DFT results

monoclinic Cu₂Al₂Te₃Se (space group C2, monoclinic) / r²SCAN+rVV10 / density 5.22 g/cm³ / energy above competing phases 13 meV/atom / cohesive energy 3.70 eV/atom
tetragonal PrAlGeH (space group P4/nmm, tetragonal) / r2SCAN meta-GGA / density 5.74 g/cm³ / energy above competing phases 57 meV/atom / states at Fermi level 0.29 per eV per atom
orthorhombic Ti₆ON₂ (space group Pnnm, orthorhombic), (013) slab / r2SCAN meta-GGA / surface energy 2.6 J/m²
monoclinic Tl₄SiS₄ (space group Cc, monoclinic) / a calculation of effective masses (r²SCAN on HSE06's structure, without spin-orbit coupling) / holes' distance to the next band at their edge 0.32 eV
orthorhombic Li₂TaN₂F (space group Pmmn, orthorhombic) / r2SCAN meta-GGA / distance of the first peak above the first inflection 0.8 eV
tetragonal GaAlSb₂ (space group P4̄m2, tetragonal) / r2SCAN meta-GGA / net moment 0.0 μB per atom
monoclinic Ba₂VCl₆ (space group P2₁/c, monoclinic) / HSE06 hybrid DFT (remark: without scattering by spins) / lattice thermal conductivity along a at 300 K by the Boltzmann equation in HSE06 0.65 W/(m K) / lattice thermal conductivity along b at 300 K by the Boltzmann equation in HSE06 0.86 W/(m K) / lattice thermal conductivity along c at 300 K by the Boltzmann equation in HSE06 0.78 W/(m K) / mean lattice thermal conductivity with one isotope of each element at 300 K by the Boltzmann equation in HSE06 0.79 W/(m K) / lattice thermal conductivity in its best direction at 300 K by the Boltzmann equation in HSE06 0.86 W/(m K)
tetragonal RbCaBrCl₂ (space group P4mm, tetragonal) / r²SCAN+rVV10 / energy of formation -2.5 eV per atom
orthorhombic SrNb₂O₆ (strontium metaniobate) (space group Pbcn, orthorhombic) / HSE06 hybrid DFT / energy of formation -3.0 eV per atom
CaFe2O4-type strontium indate / G0W0 with spin-orbit coupling / calculated band gap 3.9 eV [experimental value: band gap = 3.8 eV (orthorhombic, powder, UV-vis diffuse reflectance)]
monoclinic Sm₂Dy₃Ga₄ (space group P2₁/c, monoclinic) / isotropic Eliashberg theory in r²SCAN / superconducting temperature by isotropic Eliashberg theory 0.9 K
rhombohedral BiScTe₃ (space group R3m, rhombohedral) / rev-vdW-DF2 / density 6.60 g/cm³ / energy above competing phases 24 meV/atom
CsGdCdTe3 (space group Cmcm), (010) surface / r²SCAN+rVV10 / ionization potential 3.0 eV
orthorhombic InSbTe (space group Pnma, orthorhombic) / G0W0 with spin-orbit coupling / calculated band gap 1.1 eV
karrooite (magnesium dititanate) (space group Cmcm, orthorhombic) / HSE06 hybrid DFT / lattice thermal conductivity in its best direction at 300 K by the Boltzmann equation in HSE06 10.94 W/(m K)
Cs3SbS3 (space group P213) / r²SCAN+rVV10 / static permittivity 8
hexagonal Mn₂V₃O₈ (space group P6₃mc, hexagonal) / r²SCAN+rVV10 / calculated band gap 0.4 eV
orthorhombic NbICl₃ (space group Immm, orthorhombic) / r²SCAN+rVV10 / energy of formation -1.4 eV per atom
InAlSb2 (space group P-4m2) / r²SCAN+rVV10 with the gap of HSE06, with independent particles / highest principal long-wave refractive index 3.39 / energy of the single oscillator that stands for its dispersion 3.4 eV
monoclinic Sr₃Al₂O₆ (tristrontium aluminate) (space group C2/c, monoclinic) / HSE06 hybrid DFT / calculated least direct gap 5.07 eV / density 4.28 g/cm³ / energy above competing phases 53 meV/atom [experimental value: Sr3Al2O6 (Pa-3): band gap = 6.3 eV]
Zr3InC4 (space group Pm-3m) / r²SCAN with the coupling to phonons / Sommerfeld coefficient γ in r2SCAN, with any correction for spin-orbit coupling 5.50 mJ/(mol K²)
triclinic Fe₉Ti₇O₂₄ (space group P1, triclinic) / derived from displacements and Berry phases for the dielectric response (r²SCAN+U) / mean frequency of the polar vibrations 278 cm⁻¹
NiMnSb2O6 (space group C2/c), temperature: 300 / Boltzmann equation in the hybrid HSE06 / mean width of the phonons, as a share of their frequency, at 300 K by the Boltzmann equation in HSE06 2.13 % / share of the lattice thermal conductivity that is tunnelling between modes at 300 K by the Boltzmann equation in HSE06 9.21 %
monoclinic Mn₂Au₅ (space group C2/m, monoclinic) / r2SCAN meta-GGA / volume 17 Å³ per atom [experimental value: volume = 16.67 Å³/atom (diffraction)]